1. Co5Rh [No. 189]: DFT (PBEsol) elastic constant C44 106.3 GPa, Poisson's ratio (Hill average) 0.296, longitudinal speed of sound in a polycrystal 6.273 km/s, transverse speed of sound in a polycrystal 3.374 km/s, elastic Debye temperature 503.5 K
2. Ga2Si2O7 [C2/m]: TPSS electron effective mass 0.37 electron masses
3. NiPd3Fe2 [No. 12]: MACE-MPA-0 (machine-learned potential) formation energy -0.06 eV per atom
4. Ca3Au2AgTl3 [P-62m], +3% biaxial strain in the (0001) plane, other dimensions held: DFT (PBEsol) mean in-plane stress, positive in tension 3.509 GPa
5. AuNi6Ag [No. 123]: DFT (PBEsol) magnetic moment 0.36 μB per atom
6. n-butane (C4H10), (001) biaxial strain, ε = -3.6%: SCAN calculated band gap 7.47 eV
7. SnInNb6 [No. 200]: r2SCAN meta-GGA formation energy -0.13 eV per atom
8. Ta2CN [No. 156]: MACE-MPA-0 (machine-learned potential) formation energy -0.46 eV per atom
9. RuZrSi [No. 189], uniaxial [11-20] strain of +4.5%: r2SCAN meta-GGA lattice constant a 6.718 Å, lattice constant c 3.636 Å, density 7.535 g/cm³, mean distance to the nearest neighbour 2.575 Å, shortest distance from Zr to its first shell of neighbours 2.725 Å, longest distance from Zr to its first shell of neighbours 3.089 Å; vs measured: unstrained RuZrSi (P-62m): a = 6.684, c = 3.672 Å
10. PtIrBaO6 [No. 149]: DFT (PBEsol) (remark: doubtful) formation energy -1.21 eV per atom
11. Hg4PbTe5 [R-3m]: r2SCAN meta-GGA formation energy -0.13 eV per atom
12. GaCuNi2 [No. 123]: TPSS density of states within about 0.2 eV of the Fermi level 0.295 states/eV per atom